Simulation summary

Crystal, Symmetry, Case, lab value, Functional, Remark, Result
rhombohedral Ag3Cu3Sn2, "R3m, No. 160", using the Ni3Cu3Sn2 cell parameters, -, PBE, -, DOS within ~0.2 eV of E_F 0.195 states/eV per atom
monoclinic ZrNi3GeSi3, "Pm, No. 6", -, -, r²SCAN, -, DOS within ~0.2 eV of E_F 0.363 states/eV per atom
orthorhombic Li2Ta2P3Cl3, "Amm2, No. 38", -, -, r²SCAN, -, DOS within ~0.2 eV of E_F 0.341 states/eV per atom
hexagonal GaN, "P-6m2, No. 187", -, -, revTPSS, -, DOS within ~0.2 eV of E_F 0.244 states/eV per atom; avg. Fermi velocity v_F 5.111 10⁵ m/s; E − E_WZ 845.2 meV per atom
trigonal Pt3TeSe5, "P3m1, No. 156", (0001)-plane biaxial strain: +1.5%, -, PBE+D3(BJ), "doubtful: the average over energy may be far from the value at the Fermi level itself, and can even change the other way", DOS within ~0.2 eV of E_F 0.290 states/eV per atom
rhombohedral Ni3Cu3Sn2, "R3m, No. 160", at a pressure of 20 GPa, -, PBEsol, -, DOS within ~0.2 eV of E_F 0.406 states/eV per atom
body-centered cubic W, -, -, "shear modulus = 153 GPa (bcc), Young's modulus = 407 GPa (bcc, 293 K), C11 = 501 GPa (cubic, single crystal, 293 K), C12 = 198 GPa (bcc, single crystal, 298 K)", PBEsol, -, DOS within ~0.2 eV of E_F 0.445 states/eV per atom; avg. Fermi velocity v_F 8.220 10⁵ m/s; Voigt–Reuss–Hill shear modulus 156.6 GPa; VRH Young's modulus 406.4 GPa; c11 567.0 GPa; c12 217.8 GPa
tetragonal TaVN2, "P4/mmm, No. 123", at a pressure of 2.5 GPa, -, LDA, -, DOS within ~0.2 eV of E_F 0.697 states/eV per atom
NiCrO3, R3, on the lattice of FeCrO3, -, PBE, -, DOS within ~0.2 eV of E_F 0.974 states/eV per atom; maximum local spin moment 2.041 μ_B; spin polarization near E_F -0.85 %
tetragonal ZnSn, "I-4m2, No. 119", -, -, optB88-vdW, -, DOS within ~0.2 eV of E_F 0.537 states/eV per atom; avg. Fermi velocity v_F 11.57 10⁵ m/s
hexagonal SbVAs2F2, "P-6m2, No. 187", (0001)-plane biaxial strain: -4.5%, -, LDA, -, DOS within ~0.2 eV of E_F 0.432 states/eV per atom
rhombohedral HfTaC2, "R-3m, No. 166", -, -, PBE, -, DOS within ~0.2 eV of E_F 0.289 states/eV per atom; avg. Fermi velocity v_F 7.340 10⁵ m/s
tetragonal CaCu2Si2, "I4/mmm, No. 139", -, -, MS2, -, DOS within ~0.2 eV of E_F 0.300 states/eV per atom
orthorhombic TiSi, "Cmmm, No. 65", -, -, PBE, -, DOS within ~0.2 eV of E_F 0.589 states/eV per atom
cubic La2RuMnO6, "Fm-3m, No. 225", -, -, r²SCAN, -, DOS within ~0.2 eV of E_F 0.302 states/eV per atom; spin polarization near E_F -29.30 %; maximum local spin moment 2.847 μ_B
Au2In3, C2/m, -, -, r2SCAN+rVV10, -, DOS within ~0.2 eV of E_F 0.376 states/eV per atom
IrAl3, R-3m, -, -, LAK, -, DOS within ~0.2 eV of E_F 0.361 states/eV per atom
Ti3Nb3C4, P-3m1, at 2.5 GPa, -, PBEsol, -, DOS within ~0.2 eV of E_F 0.421 states/eV per atom
AlB2-type MgB2, "P6/mmm, No. 191", at a pressure of 9 GPa, "MgB2 (P6/mmm): plasma energy = 6.3 eV (roughly, along c, from the spectral weight below 1.7 eV, at room temperature, by ellipsometry and reflectivity, on a single crystal); MgB2 (P6/mmm) at ambient pressure: plasma energy = 6.3 eV (in the basal plane, 295 K, ellipsometry and reflectivity)", r²SCAN, -, "DOS within ~0.2 eV of E_F 0.212 states/eV per atom; avg. Fermi velocity v_F 8.941 10⁵ m/s; orientationally averaged unscreened plasma frequency 7.377 eV; ħω_p,ab 7.446 eV; Drude plasma energy ħω_p along the c axis 7.236 eV; ρ_0λ averaged over transport directions 8.814 10⁻¹⁶ Ω m²"
orthorhombic NbNBr, "Pmn2_1, No. 31", uniaxial [100] strain of +1.5%, -, rev-vdW-DF2, -, DOS within ~0.2 eV of E_F 0.481 states/eV per atom; E_strained − E_unstrained 2.111 meV per atom; uniaxial stress (tension positive) 1.990 GPa
LaAuIn, P-62m, -, -, PBEsol, -, DOS within ~0.2 eV of E_F 0.500 states/eV per atom
orthorhombic ordered Ta0.5Nb0.5MoP2, "Pmm2, No. 25", -, -, LDA, -, DOS within ~0.2 eV of E_F 0.380 states/eV per atom
orthorhombic In2BiBr, "Imm2, No. 44", (001)-plane biaxial strain: +0.75%, -, PBE, -, DOS within ~0.2 eV of E_F 0.311 states/eV per atom; avg. Fermi velocity v_F 6.755 10⁵ m/s
tetragonal LiRu2Tl, "I4/mmm, No. 139", -, -, r²SCAN, -, DOS within ~0.2 eV of E_F 0.645 states/eV per atom; avg. Fermi velocity v_F 5.165 10⁵ m/s; spin polarization near E_F -19.66 %; maximum local spin moment 1.599 μ_B
trigonal TiReS2Te2, "P3m1, No. 156", -, -, r2SCAN+D3(BJ), -, DOS within ~0.2 eV of E_F 0.644 states/eV per atom
trigonal Nb2Mo, "P-3m1, No. 164", -, -, optB88-vdW, -, DOS within ~0.2 eV of E_F 0.794 states/eV per atom
trigonal Zr2NbN3, "P-3m1, No. 164", using the Ti2NbN3 cell parameters, -, PBE, -, DOS within ~0.2 eV of E_F 0.309 states/eV per atom
tetragonal ZnCdAl, "P4mm, No. 99", -, -, PBEsol, -, DOS within ~0.2 eV of E_F 0.283 states/eV per atom; avg. Fermi velocity v_F 10.47 10⁵ m/s
hexagonal Ru2GeO, "P-6m2, No. 187", -, -, PBEsol, -, DOS within ~0.2 eV of E_F 1.039 states/eV per atom
rhombohedral Ge2BiGaTe5, "R3m, No. 160", -, -, MS2, -, DOS within ~0.2 eV of E_F 0.309 states/eV per atom
orthorhombic CuSn4, "Ccce, No. 68", uniaxial [010] strain of -2%, -, PBE+SOC, -, DOS within ~0.2 eV of E_F 0.452 states/eV per atom
Cr2VWMn4, R-3m, +0.75% biaxial strain in the (0001) plane, -, revPBE, -, DOS within ~0.2 eV of E_F 1.315 states/eV per atom